DFT results

When magnesium fluoride (MgF2) (space group Imma) (starting space group Imma) is calculated with PBE, the D_calc is 1.839 g/cm³, the mean nearest-neighbour distance is 1.928 angstrom, the cell parameter a is 3.916 angstrom, the b-axis lattice constant is 6.397 angstrom, the c is 8.983 angstrom and the minimum Mg–neighbor distance d_min is 1.886 angstrom. In experiments on MgF2 (P42/mnm), the density is 3.148 g/cm³ (theoretical density).
When alpha-CaAlF5 (space group C2/c) (+1.5% shear strain between [001] and [010]) is calculated with PBE+D3(BJ) (remark: doubtful), the hole effective mass mh* harmonically averaged over directions is 5.091 m₀.
When WSSe (space group P-3m1) is calculated with optB88-vdW, the calculated band gap is 0.85 eV. As measured, WSSe (P3m1) has an optical gap of 1.9 eV (film, 1 layer, 0 K, photoluminescence).
When Al2CoTi (space group P3m1) is calculated with PBE (remark: without LO-TO splitting), the highest optical phonon frequency at Γ is 332 cm^-1.